Simulation summary

Crystal & Symmetry & Theory & Remark & Volume per atom [Å3/atom] & experimental value \\
\hline
K3P & P63/mmc & PET-OMat-S (machine-learned potential) & - & 36.3 & - \\
Bi1 Pd2 Sb1 & P-6m2, hexagonal & MACE-MPA-0 (machine-learned potential) & - & 22.2 & - \\
NaLiTaNbO6 & C2 & MACE-MPA-0 (machine-learned potential) & - & 13.4 & - \\
Be3ZnSTe2Se & Cm & MACE-MPA-0+D3(BJ) (machine-learned potential) & - & 20.1 & - \\
Al3 Ga1 N3 P1 & P3m1, trigonal & MACE-MPA-0 (machine-learned potential) & - & 12.8 & - \\
Al1 Mn1 Ni2 & P4/mmm, tetragonal & DFT-PBEsol & - & 11.7 & - \\
N2 O1 Ti2 & Cmc2_1, orthorhombic & DFT-PBEsol & - & 16.2 & - \\
ZrNb2 & P-6m2 & PET-OMAD-S (machine-learned potential) & - & 18.9 & - \\
Ba4 Nb1 O12 Sc2 Ta1 & I4/mmm, tetragonal & MACE-MPA-0 (machine-learned potential) & - & 14.5 & - \\
C2 Ge1 N4 & Pn-3m, cubic & DFT-r2SCAN & - & 23.0 & - \\
As1 Ga1 In3 P3 & Pm, monoclinic & DFT-PBE & - & 25.8 & - \\
zinc-blende GaAs & - & DFT-PBE & - & 23.7 & volume 22.59 Å³/atom (diffraction) \\
GeS2O6 & P21/c & SevenNet-l3i5 (machine-learned potential) & - & 14.2 & - \\
Ca1 I1 Ni1 P1 & R3m, rhombohedral & PBE+D3(BJ) & - & 23.5 & - \\
As3 In5 Sb2 & C2, monoclinic & DFT-PBEsol & - & 30.7 & - \\
Mo1 Se1 Te1 & Cm, monoclinic & DFT (LDA) & - & 22.3 & - \\
Co2 Ge2 Y1 & I4/mmm, tetragonal & DFT-PBEsol & - & 15.2 & - \\
Cs2SnClI5 & I4mm & AM05 & - & 45.8 & - \\
In2Ga2P3As & Pmm2 & DFT-PBE & - & 24.3 & - \\
Ag2 Ge1 La6 S14 Si1 & P3, trigonal & SCAN & - & 23.1 & - \\
Al3 In1 N4 & P-43m, cubic & DFT-PBEsol & - & 11.6 & - \\
GeSi4C5 & R3m & PET-MAD-S 1.6+D3(BJ) (machine-learned potential) & - & 10.6 & - \\
Pd2 S1 Se2 Te1 & P2_1, monoclinic & DFT-PBE & doubtful: it relaxed to a cell whose proportions differ from the given one's by over 8% & 26.3 & - \\
ZnCd3Se4 & I-42m & r²SCAN+D4 & - & 24.3 & - \\